Calculations on Zr$_{2}$N (P4$_{2}$/mnm) with DFT (PBEsol) yield a density of states within about 0.2 eV of the Fermi level of 0.513 states/eV per atom.
With DFT (PBE), we obtain for a (10-10) film of LiCl (about 14 Å thick, with Br for the outermost Cl) a mean distance to the nearest neighbour of 2.376 Å, a height between the outermost atoms of 11.94 Å and a distance from a replaced site to the nearest atom of the rest of the film of 2.413 Å.
Calculations on a RuCoSi$_{2}$(1 1 0) slab (P4/mmm) (8.1 Å film) with optB88-vdW (remark: doubtful: it includes the strain energy of another functional's geometry) yield a surface energy of 1.13 J/m².
Calculations on a neutral missing N atom (V$_{N}$) (3-fold site) in NaSi$_{2}$N$_{3}$ (Cm) (36-atom cell, from the pure elements) with PET-OMat-S (machine-learned potential) yield a defect formation energy of 4.79 eV.
Calculations on a WCu(1 1 0) slab (Cmme) (10.2 Å film) with DFT (PBE) (remark: doubtful) yield a density of states at the Fermi level of 0.611 states/eV per atom.
Calculations on a CuGaSSe(0 1 0) slab (Cc) (15.4 Å film) with DFT (PBE) (remark: doubtful: it includes the strain energy of another functional's geometry) yield a surface energy of 0.34 J/m².
With PBE0@PBE, we obtain for a 2H-AlP(10$\bar{1}$0) slab (6.7 Å film) a computed smallest direct gap of 3.602 eV. As measured, bulk AlP (F-43m) has a smallest direct gap of 3.62 eV (experimental value from Madelung's handbook).
With DFT (PBEsol), we obtain for a TaRuN(1 0 0) slab (P4/nmm) (7.6 Å film) (remark: doubtful: it includes the strain energy of another functional's geometry) a surface energy of 3.01 J/m².
Calculations on ordered Zn$_{0.5}$Cd$_{0.25}$Hg$_{0.25}$S (P$\bar{4}$2m) with DFT (PBEsol) yield a volume of 22.3 Å³ per atom.
Calculations on the (11-20) surface of K2PtC2 (P-3m1) (10.4 Å film) with DFT (r2SCAN) yield a mean distance to the nearest neighbour of 2.030 Å, a distance between the film's outermost nuclei of 7.734 Å and a shortest distance between two atoms of 1.267 Å.
Calculations on Si$_{3}$Ge$_{2}$C (Pm) with PW91 yield a computed band gap of 0.00 eV.
Calculations on AlB3N3P (Cm) with PET-MAD-S 1.6 (machine-learned potential) yield an energy of formation of -0.75 eV per atom.
Calculations on Pb replacing Y (Pb$_{Y}$) in YInGa$_{2}$N$_{4}$ (I$\bar{4}$) (1 in 4) with DFT (r2SCAN) yield a lattice constant a of 4.884 Å, a lattice constant c of 9.383 Å, a mean distance from the doped site to its 4 nearest neighbours of 2.300 Å and a change in volume per atom of 0.590 %.
With DFT (PBEsol), we obtain for a rutile-type WO$_{2}$(1 0 0) slab (12.5 Å film) (remark: doubtful: it includes the strain energy of another functional's geometry) a surface energy of 1.72 J/m².
With SevenNet-0 (machine-learned potential), we obtain for C replacing N (C$_{N}$) (site 2 of 3) in ordered Sc$_{0.75}$Al$_{0.25}$N (Pmmm) (under +0.75% of biaxial strain in the (100) plane ({110} on the underlying cubic axes), 1 in 16) a substitution energy of 3.50 eV.
With DFT (r2SCAN), we obtain for VNbO$_{5}$ (C2/m) a density of 4.118 g/cm³, a mean distance to the nearest neighbour of 1.782 Å, a lattice constant a of 7.507 Å, a lattice constant b of 7.326 Å, a lattice constant c of 6.874 Å and a β of the conventional cell of 107.2 °.